Calculated properties

At the PBEsol level, alpha-cristobalite silica (+2.4% axial strain in the [100] direction) shows a harmonic average of the effective mass of holes over crystal directions of 1.697 m0, a strain energy of 0.880 meV per atom and a uniaxial tensile stress (negative in compression) of 1.151 GPa.

At the PBEsol level, scandium monotelluride (P63/mmc, #194) (+3% [0001] uniaxial strain, lateral dimensions fixed) shows a strain energy of 6.494 meV per atom and a uniaxial tensile stress (negative in compression) of 2.877 GPa.

According to optB88-vdW, GeSiO4 (I41md) has a harmonic average of the effective mass of holes over crystal directions of 1.341 m0.

At the r2SCAN+rVV10 level, GeBiSb3Te7 (P3m1, #156) (+1.5% biaxial strain in (0001), no Poisson relaxation) shows an average nearest-neighbor distance of 3.041 Å, a shortest center-to-vertex distance in the Sb coordination polyhedron of 3.020 Å and a longest Sb–neighbour distance in the first coordination sphere of 3.204 Å.

According to PBEsol, copper (I4/mmm, #139) has a V/N of 11.5 Å³ per atom. Experiment gives Cu (Fm-3m) a volume of 11.49 Å³/atom (180 K, diffraction).

At the PET-OMAD-S (machine-learned potential) level, ordered YSc0.5Ga0.5N2 (R-3m, #166) shows a lowest zone-centre optic mode frequency (negative when imaginary) of 75.35 cm^-1.

At the PBE+D3(BJ) level, ordered Ga0.75In0.25As0.75Sb0.25 (Cm, #8) (remark: doubtful: the cell isn't fully relaxed) shows a calculated band gap E_g of 0.00 eV.

According to PBE, AgCo7O8 (R-3m) (-1.5% uniaxial strain along [0001]) has a maximum atom-resolved spin moment of 2.444 Bohr magnetons, a strain energy of 0.605 meV per atom and a uniaxial tensile stress (negative in compression) of -1.221 GPa.

At the PBE level, RuNi2Si6 (I4/mmm, #139) shows a heat of formation of -0.36 eV/atom.

According to r2SCAN, lithium aluminate (P3m1, #156) has a V/N of 10.1 Å³ per atom. When LiAlO2 (P41212) is measured, the volume is 10.43 Å³/atom (345 K, diffraction).

At the PBE level, AgBiO2 (P4mm, #99) (remark: doubtful) shows a c of 3.934 Å.

At the PBEsol level, B1 scandium nitride shows a ρ of 4.378 g/cm³, an average nearest-neighbor distance of 2.236 Å, an a-axis lattice constant of 4.473 Å and a mean distance between the scandium site and the 6 closest atoms of 2.236 Å. In experiments on it, the density is 4.21 g/cm³ (cubic, theoretical density) and a = 4.5 Å (rock salt).

According to r2SCAN, Au2Pb (Fd-3m, #227) ((110) biaxial strain, ε = +1.2%) has a lowest zone-centre optic mode frequency (negative when imaginary) of -26.10 cm^-1.

At the r2SCAN+rVV10 level, CaCNi3 (Pm-3m, #221) (remark: doubtful: it includes the strain energy of another functional's geometry) shows a heat of formation of -0.02 eV/atom.

At the HSE06 level, AgO4I (I-42m, #121) ((001) biaxial strain, ε = +0.5%) shows a calculated band gap E_g of 1.70 eV. Measurements on unstrained AgO4I (I41/a) find a band gap of 1.69 eV (direct).

At the LDA level, MoReSe4 (P-6m2) (remark: doubtful: it includes the strain energy of another functional's geometry) shows a heat of formation of -0.42 eV/atom.

According to PBEsol, ordered W0.5Mo0.5Ge0.75Si1.25 (Pm, #6) (+3% [010] uniaxial strain, lateral dimensions fixed) (remark: doubtful: the average over energy may be far from the value at the Fermi level itself, and can even change the other way) has a N(E) within ~0.4 eV of E_F of 0.172 states/eV per atom.

At the PET-OMat-S+D3(BJ) (machine-learned potential) level, ordered InP0.5As0.5 (P3m1, #156) (+3% biaxial strain in (0001), no Poisson relaxation) shows a lowest zone-centre optic mode frequency (negative when imaginary) of 30.12 cm^-1.

According to PET-MAD-S 1.6+D3(BJ) (machine-learned potential), ordered WSe1.25Te0.75 (Cm, #8) has a Voigt–Reuss–Hill shear modulus of 26.67 GPa, a Young's modulus (Voigt–Reuss–Hill average) of 66.19 GPa and an isotropic Poisson ratio (VRH) of 0.241.

According to PBEsol, Co2PF (R-3m, #166) has an a-axis lattice constant of 2.674 Å, a c of 19.50 Å, a ρ of 6.926 g/cm³, an average nearest-neighbor distance of 2.213 Å, a shortest center-to-vertex distance in the P coordination polyhedron of 2.184 Å and a longest P–neighbour distance in the first coordination sphere of 2.184 Å.

At the PBE level, Ni2InSb (Pmn21, #31) (-1.5% axial strain in the [010] direction) shows a V/N of 17.1 Å³ per atom.

According to r2SCAN, ilmenite-type manganese metastannate ((0001) biaxial strain, ε = -0.75%) has a V/N of 12.0 Å³ per atom. In the lab, unstrained MnSnO3 (R-3) shows a volume of 12.02 Å³/atom (diffraction).

At the r2SCAN level, MgCdZnTe3 (P3m1) shows an incompressibility of 41 GPa.

According to PET-OMAD-S+D3(BJ) (machine-learned potential), beta-Si3N4 (P63/m) (+2% biaxial strain in the (11-20) plane) has a strain energy of 11.30 meV per atom and a mean in-plane stress σ_∥ (positive = tensile) of 8.582 GPa.

According to vdW-DF2, SnPSe3 (P21/c, #14) has a calculated band gap E_g of 1.35 eV. As measured, SnPSe3 (P21/c) has a band gap of 1.73 eV (single crystal).

At the HSE06@PBE level, In2Ga3Al3N8 (Cm) shows a calculated band gap E_g of 2.41 eV.

According to SevenNet-l3i5 (machine-learned potential), AuAlO2 (R-3m, #166) (at p = 1.5 GPa) has a V/N of 11.1 Å³ per atom.

At the PBEsol level, ordered ZnS0.25Se0.5Te0.25 (Pmm2, #25) (remark: without LO-TO splitting) shows an ω_max(Γ) of 288 cm^-1.

At the PBEsol level, AuCu3-type ThSn3 (Pm-3m) (-3% biaxial strain in the (001) plane) (remark: without LO-TO splitting) shows an ω_max(Γ) of 154 cm^-1.

At the PBEsol level, Hf3Si3N8 (Pm, #6) shows a calculated smallest valence-to-conduction band gap at the same k-point of 2.176 eV.

At the HSE03 level, ordered AlP0.75As0.25 (R3m, #160) (shear strain of +2.25% between the [1-100] and [0001] directions) shows a calculated band gap E_g of 1.80 eV.

According to r2SCAN, K6TiMn2F18 (P-3m1, #164) has a maximum atom-resolved spin moment of 2.830 Bohr magnetons.